Computed values

| Formula | Space group | Case | Theory | Elastic-constant Debye temperature T_D [K] | experimental value |
|---|---|---|---|---|---|
| AgAlGeO4 | I-4 | I-4 order with 33% unlike pairs | MACE-MPA-0 (machine-learned potential) | 303.7 | - |
| Mg3Cd2ZnTe6 | P3m1, No. 156 | - | r²SCAN | 183.1 | - |
| Sn | P63/mmc, No. 194 | - | r²SCAN | 215.6 | Sn (I41/amd): Debye temperature = 200 K (compiled low-temperature limit) |
| TiOsFeAl | F-43m, No. 216 | - | PBEsol | 458.6 | - |
| La3CP | Cmcm, No. 63 | - | PBEsol | 268.3 | - |
| BaYSe2H | P4/mmm | - | PBEsol | 277.7 | - |
| Ta2Ge | I4/mmm | - | r²SCAN | 339.3 | - |
| Hf2BAs | Cmcm | - | PBEsol | 387.4 | - |
| Bi2SbSe4 | Imma, No. 74 | - | PBEsol | 159.7 | - |
| In8N2AsP3Sb2 | C2 | - | SevenNet-0 (machine-learned potential) | 184.9 | - |
| BaSrCdLaTe4 | P2/m, No. 10 | - | PBEsol | 175.7 | - |
| ZrHf2S | Cmcm, No. 63 | - | PBEsol | 307.0 | - |
| Pd4Ag5 | Immm, No. 71 | - | r²SCAN | 262.4 | - |
| B3AlN4 | Amm2, No. 38 | - | PET-OMat-S (machine-learned potential) | 1344 | - |
| ordered Cd0.75Mg0.25S0.25Se0.75 | P3m1, No. 156 | - | r²SCAN | 202.9 | - |
| Mg3Zn4Se7 | R3m, No. 160 | - | PBEsol | 251.3 | - |
| NbTa2Ge2Si4 | Fmm2, No. 42 | - | r²SCAN | 537.0 | - |
| MgSc2Se4 | I-4, No. 82 | - | optPBE-vdW | 176.9 | - |
| CaBePH | P3m1, No. 156 | - | PBEsol | 684.4 | - |
| HfTaNb | P3m1, No. 156 | - | PBEsol | 240.9 | HfTaNb (alloy, Im-3m): Debye temperature = 189 K (calorimetric, relaxation calorimetry) |
| Na2Se | P63/mmc | - | PBEsol | 199.4 | - |
| TiV4Mo | Cmmm | - | r²SCAN | 395.3 | - |
| HfTiO4 | Cmmm | - | r²SCAN | 598.3 | - |
| FeRu2Ga | Fm-3m, No. 225 | at 6 GPa | r²SCAN | 489.0 | - |